Simulation summary

Compound & Space group & System & experiment & Functional & Remark & Result \\
\hline
TiS2 & I-42d & - & TiS2 (C6, P-3m1): electron mass = 1.5 m_e (single crystal, 9e+20 carriers per cm³, 298 K, n-type, Ti-rich) & AM05 & - & mean electron mass 1.29 m_e \\
AlAgTe2 & R-3m & - & - & PET-OMAD-S (machine-learned potential) & - & energy of formation -0.21 eV/atom \\
AuH4CoO4 & P-1 & - & - & rVV10 & - & density 5.385 g/cm³; mean distance to the nearest neighbour 1.189 Å; lattice constant a 2.858 Å; lattice constant b 5.472 Å; lattice constant c 7.094 Å; mean distance from the Au site to its 4 nearest neighbours 2.281 Å \\
Ru2TaTi & P4/mmm & +0.5% uniaxial deformation along [001] & - & DFT (PBE) & - & density of states within about 0.2 eV of the Fermi level 0.833 states/eV per atom; mean Fermi velocity 2.992 10⁵ m/s; energy relative to the unstrained cell 0.061 meV/atom; uniaxial stress, positive in tension 0.436 GPa \\
rhombohedral Sb & - & -0.5% biaxial strain parallel to (0001) & - & SCAN & doubtful & density of states within about 0.2 eV of the Fermi level 0.076 states/eV per atom \\
Ni3RuSi4 & R3 & - & - & SevenNet-0 (machine-learned potential) & - & shear modulus (Hill average) 34.19 GPa; Young's modulus (Hill average) 96.40 GPa; elastic constant C11 219.2 GPa; elastic constant C12 148.4 GPa; elastic constant C13 158.1 GPa; elastic constant C33 235.2 GPa \\
Ga4Te2SeS & P3m1 & -1.2% biaxial strain parallel to (0001) & - & PBE+D3(BJ) & - & volume 26.1 Å³/atom \\
ordered Ga0.75Al0.25N & Amm2 & +2% [010] uniaxial strain, lateral dimensions fixed & Ga0.75Al0.25N (alloy, P63mc): band gap = 3.95 eV (film, 106 nm, 300 K, spectroscopic ellipsometry) & HSE06@PBE & - & calculated smallest direct gap 3.318 eV \\
HoNi4Ge12 & Im-3 & - & - & DFT (PBE) & - & lattice constant a 8.385 Å \\
ScSi2NbO8 & I-4m2 & on the lattice of LuSi2NbO8 & - & RPBE & - & calculated band gap 2.87 eV \\
Te & Pm-3m & - & - & DFT (PBE) & - & density of states within about 0.2 eV of the Fermi level 0.581 states/eV per atom; mean Fermi velocity 15.46 10⁵ m/s; elastic constant C44 3.38 GPa \\
Al2GaScO6 & R3 & - & - & SCAN & doubtful & hole mass (harmonic mean over directions) 1.260 m_e \\